DFT results

HSE06 hybrid DFT run on kesterite copper zinc silicon selenide finished: HSE06 bulk modulus = 65 GPa, modulus of rigidity from HSE06 = 30 GPa, elastic modulus E at the HSE06 level = 78 GPa
HSE06 hybrid DFT run on LiZrPS (R3m, No. 160) finished: HSE06 bulk modulus = 58 GPa, modulus of rigidity from HSE06 = 32 GPa, elastic modulus E at the HSE06 level = 82 GPa
HSE06 hybrid DFT run on Tl2HgGeTe4 (I-42m) finished: HSE06 bulk modulus = 21 GPa, modulus of rigidity from HSE06 = 9 GPa, elastic modulus E at the HSE06 level = 24 GPa
HSE06 hybrid DFT run on Cs2TiGa2As4 (P42/mcm) finished: HSE06 bulk modulus = 29 GPa, modulus of rigidity from HSE06 = 20 GPa, elastic modulus E at the HSE06 level = 50 GPa
HSE06 hybrid DFT run on LiZnP (F-43m) finished: HSE06 bulk modulus = 69 GPa, modulus of rigidity from HSE06 = 56 GPa, elastic modulus E at the HSE06 level = 132 GPa
HSE06 hybrid DFT run on NaCuO2 (Cmcm) finished: HSE06 bulk modulus = 53 GPa, modulus of rigidity from HSE06 = 25 GPa, elastic modulus E at the HSE06 level = 65 GPa
HSE06 hybrid DFT run on Ag2CdSnSe4 (I-4) finished: HSE06 bulk modulus = 46 GPa, modulus of rigidity from HSE06 = 14 GPa, elastic modulus E at the HSE06 level = 39 GPa
HSE06 hybrid DFT run on KPt2AlO6 (P-31m, No. 162) finished: HSE06 bulk modulus = 66 GPa, modulus of rigidity from HSE06 = 33 GPa, elastic modulus E at the HSE06 level = 84 GPa
HSE06 hybrid DFT run on CaV2O6 (C2/m) finished: HSE06 bulk modulus = 40 GPa, modulus of rigidity from HSE06 = 27 GPa, elastic modulus E at the HSE06 level = 66 GPa; vs observed: bulk modulus = 49.1 GPa (powder, high-pressure synchrotron X-ray diffraction)
HSE06 hybrid DFT run on MgBe2P2 (P-3m1, No. 164) finished: HSE06 bulk modulus = 95 GPa, modulus of rigidity from HSE06 = 62 GPa, elastic modulus E at the HSE06 level = 154 GPa
HSE06 hybrid DFT run on BiIrSe (Pca21) finished: HSE06 bulk modulus = 137 GPa, modulus of rigidity from HSE06 = 83 GPa, elastic modulus E at the HSE06 level = 208 GPa